Computed values

- CuCdHfSnO6 in R3: revPBE electronic DOS in a window of about ±0.4 eV centered on the Fermi energy 0.263 states/eV per atom, DOS spin polarization near EF -86.03 %, maximum local spin moment 0.643 μ_B
- SnSiO4 (100) surface in I-4, 10.5 Å thick: PBE+D3(BJ) calculated minimum vertical band gap 2.583 eV
- CrPd3Co2O6 in C2/m: r2SCAN calculated VBM–CBM gap 0.00 eV
- Mo4Se5S3 in Cm: r2SCAN+D3(BJ) atomic volume 19.6 Å³ per atom
- GeSe2 (110) surface in I-42d, 12.8 Å thick: LDA calculated minimum vertical band gap 1.387 eV; vs lab value: bulk GeSe2 (P21/c): band gap = 2.74 eV (at an unstated temperature)
- NbW2 in Fmmm, (100) surface, 8.0 Å film: PBEsol electronic DOS in a window of about ±0.2 eV centered on the Fermi energy 1.017 states/eV per atom
- half-Heusler HfPtGe (110) surface, 8.6 Å thick: PBEsol work function φ 4.20 eV
- ZnGePAs in R3m: SevenNet-0 (machine-learned potential) elastic stiffness constant C44 15.72 GPa
- InVO3 (001) surface in Pnma, 10.4 Å thick: r2SCAN work function φ 4.15 eV
- cotunnite-type CaH2 (010) surface in Pnma, 8.8 Å thick: HSE06@PBE calculated VBM–CBM gap 4.21 eV
- Ti2SnN3Br in P4/mmm, neutral N vacancy (6-fold site), 28-atom cell: PBEsol average nearest-neighbor outward relaxation at the defect site -0.042 Å, maximum host-atom displacement Δr_max 0.099 Å
- Al2SeS in P63mc, isolated sheet, 1L: r2SCAN+rVV10 VBM depth below vacuum 6.31 eV
- PTaC2 in R3m, (11-20) surface, 15.2 Å film: PBEsol distance between the top and bottom atomic planes of the slab 13.81 Å
- C2Si in P3m1, neutral C vacancy (site 1 of 4), under -1.2% of biaxial strain in the (0001) plane ({111} on the underlying cubic axes), 24-atom cell: HSE06 calculated largest Eg near the Fermi energy 0.642 eV, calculated occupied-unoccupied gap 0.637 eV
- zinc-blende GaP (110) surface in F-43m, 3.9 Å thick: PBE+D3(BJ) electron affinity 3.75 eV; vs lab value: electron affinity = 3.74 eV ((110) face, photoemission ionisation energy less the band gap)
- IrNiGe2 in Pmn21, (100) surface, 5.4 Å film: revPBE calculated VBM–CBM gap 0.00 eV